Simulation summary

Task: estimate the MACE-MPA-0+D3(BJ) (machine-learned potential) result for ScB2AlN4 [P-42m].
Answer: shear modulus (Hill average) 86.88 GPa, Young's modulus (Hill average) 232.5 GPa, elastic constant C11 297.9 GPa, elastic constant C12 200.9 GPa, elastic constant C13 189.4 GPa and elastic constant C33 413.4 GPa

Task: estimate the PBE result for NbFeB [P-62m].
Answer: volume 11.0 Å³ per atom
Measurements on it find a volume of 11.22 Å³/atom (diffraction).

Q: What does PBE give for PtNi3GeSi3 [Pm] (biaxial ε∥ = +1.5%, (001) plane)?
A: The density of states within about 0.2 eV of the Fermi level is 0.285 states/eV per atom, the energy relative to the unstrained cell is 4.533 meV/atom and the mean in-plane stress, positive in tension is 3.459 GPa.

Q: What does vdW-DF-cx give for CdHgSSe [Pmm2] (biaxial ε∥ = +1.2%, (001) plane)?
A: The energy relative to the unstrained cell is 0.871 meV/atom and the mean in-plane stress, positive in tension is 0.405 GPa.

Task: estimate the SevenNet-l3i5 (machine-learned potential) result for fcc Pd (at a pressure of 2.5 GPa).
Answer: volume 15.2 Å³ per atom
Experimentally, Pd (Fm-3m) at ambient pressure has a volume of 14.75 Å³/atom (diffraction).

Task: estimate the PBE+U result for FeNiW2O8 [C2/m].
Answer: largest spin moment on one atom 3.750 μB

Q: What does PBE give for YMn2Ge2C [P4/mmm]?
A: The lattice constant a is 3.917 Å, the lattice constant c is 5.456 Å, the density is 7.063 g/cm³, the mean distance to the nearest neighbour is 2.253 Å, the shortest distance from Mn to its first shell of neighbours is 1.958 Å and the longest distance from Mn to its first shell of neighbours is 1.958 Å.

Q: What does PBEsol give for YAlO3 [R-3] (at a pressure of 4.5 GPa)?
A: The hole mass (harmonic mean over directions) is 1.583 m_e.

Q: What does PET-OMat-S (machine-learned potential) give for cubic BaF2 [Fm-3m] (under uniaxial strain of +1.6% in the [111] direction, other dimensions fixed)?
A: The energy relative to the unstrained cell is 1.340 meV/atom and the uniaxial stress, positive in tension is 1.274 GPa.

Q: What does PBEsol give for CdZn [Fd-3m] (remark: without LO-TO splitting)?
A: The highest zone-center phonon frequency is 122 cm⁻¹.

Q: What does PBEsol give for BaAg2ZrTe4 [Cmm2] (at a pressure of 4 GPa)?
A: The hole mass (harmonic mean over directions) is 0.449 m_e.

Q: What does GW (G₀W₀@PBEsol) give for SnSi5C6 [R3] (under uniaxial strain of -2.25% in the [1-100] direction)?
A: The calculated band gap is 2.93 eV.

Q: What does Tersoff (force field) give for zinc-blende GaAs [F-43m] (-1.5% biaxial strain in the (001) plane)?
A: The energy relative to the unstrained cell is 4.427 meV/atom and the mean in-plane stress, positive in tension is -2.139 GPa.

Q: What does PBEsol give for ScV3As5 [P-62m] (at a pressure of 6 GPa)?
A: The net magnetic moment is 0.23 μB per atom.

Task: estimate the PBE result for WSe3 [P6/mmm].
Answer: density 5.327 g/cm³, mean distance to the nearest neighbour 2.478 Å, lattice constant a 9.595 Å, lattice constant c 4.934 Å and mean distance from the Se site to its 2 nearest neighbours 2.481 Å

Q: What does PBE give for CdSiN2 [R3m] (at a pressure of 8 GPa)?
A: The lowest optical phonon at the zone centre (negative if imaginary) is 109.2 cm⁻¹.